rock-salt sodium fluoride in Fm-3m, #225; GW (G₀W₀@PBE); calculated band gap 10.8 eV [observed: band gap 11.6 eV (NaCl structure)]
2H delafossite copper gallium oxide; HSE06; calculated band gap 2.4 eV [observed: CuGaO2 (phase not stated): optical gap 3.6 eV (direct absorption edge, at F and L points)]
SrCaFe2O6 in P4/mmm; GGA-PBE; calculated band gap 0.0 eV
tetragonal barium titanium oxide in P4mm, #99; GGA-PBEsol; calculated band gap 1.8 eV [observed: band gap 3.3 eV (perovskite, approximate)]
AlGa3InAs5 in C2, #5, ordering with C2 symmetry, 50% of pairs unlike; GGA-PBEsol; calculated band gap 0.4 eV
Sn3CdO4, 2D sheet; WC; calculated band gap 1.9 eV
CdSnO2 in Pm, #6, P = 16 GPa; PBE+D3(BJ); calculated band gap 0.0 eV
WS2 (tungsten disulphide) in P63/mmc, #194, (0001) biaxial strain, ε = +3%; LDA+SOC; calculated band gap 0.6 eV [observed: unstrained WS2 (2H, P63/mmc): band gap 1.3 eV (indirect)]
CdPTe3 in C2/m; HSE06@PBE; calculated band gap 0.9 eV
SnSi5C6 in Cm, #8, (001) biaxial strain, ε = -2%; HSE06@PBE; calculated band gap 2.2 eV
Mg2PBr in R3m; LDA; calculated band gap 0.2 eV
NdIr3B2 in P6/mmm, +1.2% uniaxial strain along [11-20]; GGA-PBEsol; calculated band gap 0.0 eV
NaRbH2O2 in Pm, #6, under uniaxial strain of -3% in the [001] direction, other dimensions fixed; GGA-PBEsol; calculated band gap 2.6 eV
GaAgSeTe in Cc, #9, (001) biaxial strain, ε = +2.4%; HSE06@PBE; calculated band gap 1.1 eV
Rb2MoCl6 in Fm-3m; HSE06; calculated band gap 0.0 eV
InZnScC2 in P-4m2, #115; r²SCAN; calculated band gap 0.7 eV
trigonal selenium in P3221, #154, +1% [0001] uniaxial strain; HSE06@PBE; calculated band gap 0.9 eV [observed: unstrained Se (P3121): band gap 1.89 eV (300 K)]
Li2AgTl in Fm-3m; r²SCAN; calculated band gap 0.0 eV
cubic CsPbBr3 in Pm-3m, -1% uniaxial strain along [110]; HSE06@PBE; calculated band gap 2.0 eV
BiInSe2Te, sheet, -0.5% biaxial strain in its plane; revPBE+D3 (remark: doubtful: the k-points may have missed a band edge, or a crossing of bands); calculated band gap 0.9 eV
paraelectric LN; r2SCAN+rVV10; calculated band gap 2.8 eV [observed: LiNbO3 (trigonal, R3c): band gap 4.2 eV (single crystal)]
NiFe2 in I4/mmm, #139; WC; calculated band gap 0.0 eV
CdSiO3 (cadmium metasilicate) in C2/m, #12, (100) biaxial strain, ε = -1.5%; GGA-PBE; calculated band gap 2.1 eV [observed: unstrained CdSiO3 (P21/c): band gap 5.1 eV (powder, 10 K, synchrotron UV-VUV luminescence excitation edge)]
MgZn3O4 in Pm; GGA-PBE; calculated band gap 1.2 eV [observed: MgZn3O4 (alloy, P63mc): band gap 3.83 eV (film, optical absorption)]